First-principles data

SevenNet-l3i5 (machine-learned potential) predicts that B2 TiAu (space group Pm-3m) has a volume of 18 Å³ per atom. When it is measured, the volume is 17.23 Å³/atom (diffraction).
GGA-PBEsol predicts that CdIn2SiO6 (space group R3) (R3 order with 62% unlike pairs) has a volume of 11 Å³ per atom.
HSE gives ZnSe (space group P4_2/mnm) (-0.75% biaxial strain in the (100) plane) an average electron effective mass of 0.14 mₑ. Experimentally, unstrained ZnSe (F-43m) has an electron mass of 0.16 m_e (zone-centre band edge, estimated for 0 K).
HSE predicts that BaCu4Sb2 (space group R-3m) (remark: doubtful: it includes the strain energy of another functional's geometry) has an E_form of -0.4 eV per atom.